Computed values

At the PET-OMat-S (machine-learned potential) level, the (110) surface of chalcopyrite AgGaS2 in I-42d (10.2 Å film) shows a surface energy of 0.33 J/m².
At the DFT-PBE level, a nanosheet of Ge2PBr (+2% in-plane biaxial strain) shows an electron affinity of 4.39 eV.
At the PBE+D3(BJ) level, As substituting for S (site 2 of 8) in TiSn2NbS8 in P3m1 (4.17% As) shows a lattice constant a of 3.523 Å, a lattice constant c of 22.57 Å, a mean distance from the doped site to its 3 nearest neighbours of 2.580 Å and a change in volume per atom of -0.692 %.
According to PBE0@PBE, the (110) surface of HfSnS4 in Imma (5.2 Å film) has an ionization energy of 7.04 eV.
Measurements on undoped Al2O3 (α (sapphire), R-3c) find a band gap of 8.8 eV. According to DFT-PBE, substitutional N on the O site (NO) (site 2 of 3) in Al2O3 in R3m, No. 160 (doped with 4.76% nitrogen and biaxially strained by -2% in the (0001) plane) has a calculated widest gap near the Fermi level of 2.269 eV.
According to DFT-PBE, Si2GeO6 in C222, No. 21 has a formation energy of -2.37 eV per atom.
According to revPBE, a neutral P-on-Ga antisite (next to 2 As and 2 P) in Ga2PAs in F-43m (32-atom cell, from the pure elements) (remark: doubtful: it includes the strain energy of another functional's geometry) has a formation energy of 2.50 eV.
At the DFT-PBEsol level, the (010) surface of HfZrTiN3 in Imm2 (8.9 Å film) shows a density of states within about 0.2 eV of the Fermi level of 0.450 states/eV per atom.
At the DFT (r2SCAN) level, B3As2Sb in P3m1, No. 156 shows a lattice constant a of 3.502 Å, a lattice constant c of 8.587 Å, a density of 5.537 g/cm³, a mean distance to the nearest neighbour of 2.095 Å and a shortest distance between two atoms of 2.053 Å.
At the DFT-PBEsol level, the ordered Sn0.25Ge0.75Te(010) surface in Cm, No. 8 (film 10.6 angstroms in thickness) shows an ionization energy of 4.62 eV.
At the PBE+D3(BJ) level, TaWMo2S8 in P-6m2 shows a lattice constant a of 3.189 Å and a lattice constant c of 24.06 Å.
According to CHGNet 0.3.0 (machine-learned potential), the C40 CrSi2(0001) surface in P6_222, No. 180 (film 10.5 angstroms in thickness) has a surface energy of 0.54 J/m².
At the RPBE level, the InBP2(11-20) surface in R3m, No. 160 (film 3.7 angstroms in thickness) shows an electron affinity of 4.07 eV.
In the lab, the (111) surface of Au (Fm-3m) shows a work function of 5.5 eV ((111) face, two-photon photoemission). At the PBEsol+D3(BJ) level, the Au(111) surface (film 16.5 angstroms in thickness) shows a work function of 5.35 eV.
At the MACE-MPA-0 (machine-learned potential) level, Zn3CdO4 in P-43m shows a transverse speed of sound in a polycrystal of 2.391 km/s and an elastic Debye temperature of 337.5 K.
At the DFT-PBE level, the HfSiO(100) surface in P4/nmm, No. 129 (film 6.5 angstroms in thickness) shows a work function of 4.32 eV.
At the HSE06+D3(BJ) level, a nanosheet of Sb2Te3 in R-3m, No. 166 (2-layer slab) shows an ionization energy of 4.86 eV.
Experiment gives bulk Si (Fd-3m) a smallest direct gap of 3.5 eV (approximate value). At the RPBE level, the Si(111) surface (H-capped slab of thickness 9.5 Å) shows a calculated smallest direct gap of 1.710 eV.
As measured, bulk ZnSnP2 (I-42d) has a band gap of 1.66 eV (298 K, direct). According to DFT-PBE, the chalcopyrite ZnSnP2(110) surface (film 6.0 angstroms in thickness) has a calculated smallest direct gap of 0.539 eV.
At the DFT-PBE level, the B3 AlP(110) surface (film 3.9 angstroms in thickness) shows an ionization energy of 6.06 eV.
At the DFT-PBEsol level, a slab model of the (001) surface of Ta3N5 (approximately 10 Å thick, with Sb on the outermost Ta sites) shows an ionization energy of 5.03 eV.
At the AM05 level, TiGeSi2O8 in C2 (remark: doubtful: it includes the strain energy of another functional's geometry) shows an energy of mixing from GeSiO4 and TiSiO4 in the C2221 structure of 16.51 meV/atom.
At the DFT-PBE level, ordered Fe6PtSi0.5Ge0.5 in I4/mmm, No. 139 shows a magnetic moment of 1.82 μB per atom.
According to DFT (LDA), a nanosheet of Ge2Bi3SbTe8 in Pm, No. 6 (layer number N = 1) has an ionization energy of 5.31 eV.
At the SCAN level, the GaPO4(100) surface in I-4, No. 82 (film 7.4 angstroms in thickness) shows an electron affinity of 5.30 eV.
According to PBE+D3(BJ), a nanosheet of SnMoSSe3 in Cm, No. 8 (layer number N = 1) (remark: doubtful) has a density of states within about 0.2 eV of the Fermi level of 0.375 states/eV per atom.
Measurements on ZnSe (F-43m) find an ionisation energy of 6.7 eV (approximate value). At the HSEsol level, the wurtzite ZnSe(10-10) surface (film 10.3 angstroms in thickness) shows an ionization energy of 6.32 eV.
At the DFT-PBEsol level, PdNi5 in C2/m shows a magnetic moment of 0.59 μB per atom.
According to DFT-PBE, CaCdF4 in R-3m (remark: doubtful: it includes the strain energy of another functional's geometry) has a formation energy of -3.05 eV per atom.
At the DFT-PBEsol level, the ordered Ge0.5Si0.5O2(100) surface in C2/m, No. 12 (film 4.4 angstroms in thickness) shows a work function of 6.48 eV.
At the DFT-PBEsol level, the HgSe(10-10) surface in P3_221, No. 154 (film 4.9 angstroms in thickness) shows an electron affinity of 4.45 eV.
According to PET-MAD-S 1.6 (machine-learned potential), the (100) surface of Ga2S2Se in Imm2 (3.7 Å film) has a surface energy of 0.36 J/m².